Computed values

Compound; Space group; Case; Functional; Remark; Result; experimental value
GeSi4C4Sn; R3m, No. 160; -; rev-vdW-DF2; -; formation energy -0.07 eV/atom; -
Al2GaYN4; P-42m, No. 111; -; GW (G₀W₀@PBE); -; theoretical band gap 2.96 eV; -
Cs4PF; Pmn21; +1.5% biaxial strain in the (001) plane; MACE-MPA-0 (machine-learned potential); doubtful: it relaxed to a cell whose proportions differ from the given one's by over 8%; volume 50.8 Å³/atom; -
CrWTe4; P-6m2, No. 187; -; rev-vdW-DF2; -; net magnetic moment 0.33 μB/atom; -
tetragonal PTO; P4mm, No. 99; -0.8% biaxial strain in the (001) plane; PET-MAD-S 1.6 (machine-learned potential); without LO-TO splitting; highest zone-center phonon frequency 720 cm-1; unstrained PbTiO3 (tetragonal perovskite, P4mm): highest zone-centre phonon 626.8 cm⁻¹ (ceramic, 300 K, unpolarised Raman)
Zr4HfN5; Immm, No. 71; at 4 GPa; GGA-PBE; -; theoretical band gap 0.00 eV; -
PtZrTiS6; -; sheet, +3% biaxial strain in its plane; GFN1-xTB (tight binding); doubtful; hole mass (harmonic mean over directions) 1.952 m_e; -
NbTaB2; R-3m, No. 166; on the lattice of TaNbC2; GGA-PBE; -; theoretical band gap 0.00 eV; -
manganese(II) sulfide (MnS); P63/mmc, No. 194; -3.6% uniaxial strain along [0001]; GGA-PBE; -; net magnetic moment 0.00 μB/atom; -
scandium(III) chloride (ScCl3); R-3, No. 148; +4.5% biaxial strain in the (0001) plane, other dimensions held; r2SCAN+rVV10; -; theoretical band gap 4.07 eV; -
anhydrite (calcium sulphate); -; -1.6% uniaxial strain along [100]; DFT-LDA; -; "hole mass (harmonic mean over directions) 2.919 m_e; energy relative to the unstrained cell 1.566 meV/atom; uniaxial stress, positive in tension -2.643 GPa"; -
Sn2SSe; R-3m; R-3m order with 12% unlike pairs; GGA-PBE; -; formation energy -0.43 eV/atom; -
SnZrBa2O6; P4/mmm, No. 123; -; MACE-MPA-0 (machine-learned potential); without LO-TO splitting; highest zone-center phonon frequency 687 cm-1; -
B3AsSb2; P3m1, No. 156; -; PET-OMAD-S (machine-learned potential); -; bulk modulus 113 GPa; -
C54 titanium disilicide; Fddd, No. 70; +1% uniaxial strain along [001]; GGA-PBEsol; -; "lattice constant a 4.757 Å; lattice constant b 8.188 Å; lattice constant c 8.593 Å; density 4.129 g/cm³; mean distance to the nearest neighbour 2.542 Å; shortest distance from Ti to its first shell of neighbours 2.556 Å"; "TiSi2 (Fddd): a = 4.8, b = 8.268, c = 8.552 Å (diffraction, on the paper's own axes); unstrained TiSi2 (Fddd): density 4.13 g/cm³ (pycnometry)"
Al2LaYO6; P-3m1, No. 164; on the lattice of YLuAl2O6; GGA-PBE; -; elastic Debye temperature 534.1 K; -
ZnMgTe2; P3m1, No. 156; -; HSE; -; theoretical smallest direct gap 2.246 eV; -
Mo4S6TeSe; -; sheet, -1.5% biaxial strain in its plane; GGA-PBEsol; -; "energy relative to the unstrained cell 7.198 meV/atom; mean in-plane stress, positive in tension -2.520 N/m"; -
Ta2MoGa; Fm-3m; -; GGA-PBE; -; theoretical band gap 0.00 eV; -
SnSiC2; P-6m2, No. 187; -; r2SCAN+rVV10; -; mean electron effective mass 0.34 m_e; -
Cd5S2Se2Te; I-4m2, No. 119; +1.5% biaxial strain in the (100) plane; GGA-PBE; -; theoretical band gap 0.38 eV; -
ScGe2SbSe5; P3m1, No. 156; -; DFT-LDA; -; mean electron effective mass 0.60 m_e; -
Zn3SSeTe; P3m1, No. 156; -; GGA-PBEsol; doubtful: the gap is so narrow that the bands may be inverted; hole mass (harmonic mean over directions) 0.224 m_e; -
IrMoO5; Pmma; -; PET-MAD-S 1.6 (machine-learned potential); -; bulk modulus 210 GPa; -